Simulation summary

Formula & Space group & System & Theory & Remark & Result & measured \\
\hline
Au1 Pd9 Sn2 & P4/mmm, no. 123 & - & HISS & - & calculated E_g 0.0 eV & - \\
Cu4 Mo1 Pt5 & P4/mmm, no. 123 & - & DFT-r2SCAN & - & V/N 14 Å^3/atom & - \\
AgMgInTe3 & Cm & - & DFT-r2SCAN & - & enthalpy of formation -0.6 eV per atom & - \\
Rh3PtCu3 & R3m & on the lattice of Co3PtCu3 & DFT-PBEsol & - & mean NN distance 2.518 Å; mean bond length between the Rh site and its 12 nearest neighbours 2.550 Å & - \\
Au4 Cu3 Zn1 & I4/mmm, no. 139 & - & DFT-HSE06 & - & calculated E_g 0.0 eV & - \\
Cd1 Hg1 S1 Se1 & P3m1, no. 156 & -1.6% biaxial strain in the (0001) plane & MACE-MPA-0 (machine-learned potential) & - & lowest zone-center optical phonon frequency (negative if imaginary) 30.21 cm⁻¹ & - \\
C₂₃H₁₁F₅O₂S₂ & P1̄, no. 2 & - & rVV10 & - & longest C–neighbour distance in the first coordination sphere 1.533 Å & - \\
Cu2 In2 Sb1 Sn1 & R3m, no. 160 & - & r2SCAN+rVV10 & - & enthalpy of formation 0.0 eV per atom & - \\
Bi3 O9 Sc1 V2 & C2/m, no. 12 & - & DFT-PBEsol & - & enthalpy of formation -1.9 eV per atom & - \\
B3 O15 P3 Pb1 Sr2 & C2, no. 5 & +3% uniaxial strain along [100] & DFT-r2SCAN & doubtful & hole effective mass m_h* harmonically averaged over directions 1.644 m0 & - \\
β-Mg₂V₂O₇ & - & +3% biaxial strain in the (001) plane & PET-OMAD-S (machine-learned potential) & - & V/N 13 Å^3/atom & unstrained Mg2V2O7 (P-1): volume = 12.13 Å³/atom (diffraction) \\
Pb5Ge2Sn3 & Imm2 & +2% biaxial strain in the (010) plane, other dimensions held & MS1 & - & calculated E_g 0.0 eV & - \\
C₁₈H₈N₄S₂ & C2/m, no. 12 & at 1 GPa & rVV10 & - & calculated E_g 0.4 eV & - \\
Xe & Im3̄m, no. 229 & at 1.5 GPa & QSGW & - & calculated minimum direct band gap 9.857 eV; median optical transition energy E_med 13.38 eV & Xe (Fm-3m) at ambient pressure: band gap = 9.33 eV (limit of the j=3/2 exciton series) \\
Mn1 O4 Ti1 V1 & Cm, no. 8 & - & DFT-r2SCAN & - & enthalpy of formation -2.6 eV per atom & - \\
Ca1 Ge2 Pd1 Pt1 & I4̄m2, no. 119 & on the lattice of CaCoPdGe2 & DFT-r2SCAN & - & N(E) within ~0.2 eV of E_F 0.514 states/eV per atom & - \\
Ag1 Cu1 Hg1 S4 Zr1 & I4̄, no. 82 & - & PET-OMAD-S (machine-learned potential) & without LO-TO splitting & ω_max(Γ) 361 cm⁻¹ & - \\
Ru1 Sc1 Zn5 & P4/mmm, no. 123 & -1.2% biaxial strain in the (001) plane & DFT-PBEsol & - & calculated E_g 0.0 eV & - \\
Mg2Zr2PdPtIn2 & P-4m2 & - & SCAN+rVV10 & - & N(E) within ~0.2 eV of E_F 0.328 states/eV per atom & - \\
K2NiCoH6 & P-3m1 & - & DFT-r2SCAN & - & enthalpy of formation -0.2 eV per atom & - \\
ScHf2NbO8 & I-4m2 & - & mBJ & - & calculated minimum direct band gap 3.595 eV & - \\
Al1 Cd1 Sc1 Se2 Te2 & C2, no. 5 & - & DFT-PBEsol & - & enthalpy of formation -0.7 eV per atom & - \\
LaAlP2O6 & R-3m & at 15 GPa & r2SCAN+D4 & - & hole effective mass m_h* harmonically averaged over directions 2.763 m0 & - \\
MgAu2CoC & P4/mmm & - & MS-B86bl & - & total magnetic moment per atom 0.3 μB/atom & - \\